Simulation summary

Task: estimate the DFT-r2SCAN result for Pb6SeTe5 [P-3m1, #164] (uniaxial strain ε = -1% along [11-20]).
Answer: electron effective mass m* 0.15 m_e

Task: estimate the DFT-PBE result for the hafnium niobium oxide Hf2NbO6 [P-3m1, #164] (-3.6% [0001] uniaxial strain, lateral dimensions fixed) (remark: doubtful: the average over energy may be far from the value at the Fermi level itself, and can even change the other way).
Answer: density of states within about 0.2 eV of the Fermi energy 0.700 states/eV per atom

Q: What does DFT-PBE give for ordered Zn0.5Cd0.5Se0.25Te0.75 [R3m, #160] (biaxial ε∥ = -1.2%, (0001) plane)?
A: The ε⊥ (normal to the (0001) plane) is 0.795 %.

Task: estimate the DFT (LDA) result for the lead zirconium hafnium oxide Pb3ZrHf2O9 [P4/mmm, #123] (remark: doubtful).
Answer: electron effective mass m* 0.26 m_e

Task: estimate the SevenNet-0 (machine-learned potential) result for ordered SbP0.5As1.5Ga [Cm, #8] (remark: without LO-TO splitting).
Answer: maximum zone-center phonon frequency (no LO-TO splitting) 331 cm-1

Q: What does DFT (LDA) give for gray selenium (Se) (biaxial ε∥ = -1.2%, (0001) plane) (remark: doubtful: the gap is so narrow that the bands may be crossed or inverted)?
A: The theoretical Eg^dir is 0.108 eV.
As measured, unstrained Se (P3221) has a smallest direct gap of 1.95 eV (at an unstated temperature).

Task: estimate the DFT-r2SCAN result for 1T-HfS2.
Answer: theoretical Eg^dir 2.135 eV

Q: What does PET-OMat-S (machine-learned potential) give for the aluminum nitride AlN [P6_3/mmc, #194] (initially NiAs-type)?
A: The E − EWZ is 333.9 meV/atom.

Task: estimate the DFT-PBEsol result for rhombohedral NbKO3.
Answer: theoretical Eg^dir 2.999 eV

Q: What does PET-OMat-S (machine-learned potential) give for ordered Mn2In0.5Al0.5B2 [Cmmm, #65] (remark: doubtful: it relaxed to a cell whose proportions differ from the given one's by over 8%)?
A: The volume per atom is 9.8 A^3/atom.

Q: What does MACE-MPA-0 (machine-learned potential) give for SrBe3O4 [P-62c]?
A: The formation energy per atom is -2.89 eV atom⁻¹.

Task: estimate the SCAN result for the tungsten niobium oxide WNbO4 [Cmmm, #65] (uniaxial strain ε = -0.5% along [010]).
Answer: density of states within about 0.2 eV of the Fermi energy 0.463 states/eV per atom